First-principles data

crystal  symmetry  system  theory  remark  calculated band gap [eV]  lab value
In1 Mg2 N1  R-3m  -  HSE12+SOC  -  0.00  -
tetragonal CaWO4  -  -  RS-DDH  -  6.69  -
ThCr2Si2-type LaCo2P2  I4/mmm  at a pressure of 2 GPa  PBEsol  -  0.00  LaCo2P2 (I4/mmm) at ambient pressure: band gap 0 eV (a metal, no gap)
wurtzite BN  -  -  HSE06  -  6.65  BN (h-BN, P63/mmc): band gap 6.1 eV
powellite (CaMoO4)  -  -  LDA  -  3.23  band gap 4.76 eV (single crystal, optical absorption edge)
B2 Cd1  P6/mmm  -  HSE06  -  0.00  -
C1 N2 Nb2 Ta1  Amm2  -  HSE06  -  0.00  -
B2 Ge1 Mg1 N4  I-42m  at a pressure of 8 GPa  HSE06  -  4.51  -
InSn3C3N  Pm  -  LAK  -  1.17  -
As1 In5 P2 Sb2  R3m  -  HSE06  -  0.00  -
Ba1 Ca1 Ir1 La2  P4/mmm  -  HSE06  -  0.00  -
FePb3SeTe3  R3m  -  HSE06  not the ground state; doubtful: the run may have ended in a false, metastable or unconverged electronic or spin state  0.00  -
Ag1 Bi1 Na2  Cmcm  -  HSE06  -  0.82  -
In1 N3 Sc2  Immm  uniaxial strain ∥ [100]: +3%, transverse dimensions constant  PBEsol  -  1.08  -
Ag1 H4 Mo1 N1 O4  I-4  -  HSE06+D3  -  4.52  -
K2 Rb2 S1 Se1  Pmn21  (010) biaxial strain, ε = -1%  CAM-B3LYP  -  5.72  -
La3Zr2N4  P-3m1  -  HSE06  -  0.00  -
Zn9Al2Ga  P-1  -  HSE06  -  0.00  -
Mo1 Pt8  I4/mmm  -  HSE06  -  0.00  -
In1 Pd2  R3m  -  BEEF-vdW  -  0.00  -
Ba2 Ga2 Nb1 O10 Ta1  P-1  -  r²SCAN+SOC  -  3.63  -
B1 Ca1 Co3  Pm-3m  -  HSE06  -  0.00  -
As1 Bi1 Lu2 O8  C2  (001) biaxial strain, ε = -1.2%  HSE12  -  3.68  -
Ni2 Sc1 Si1  P63/mmc  -  HISS  -  0.00  -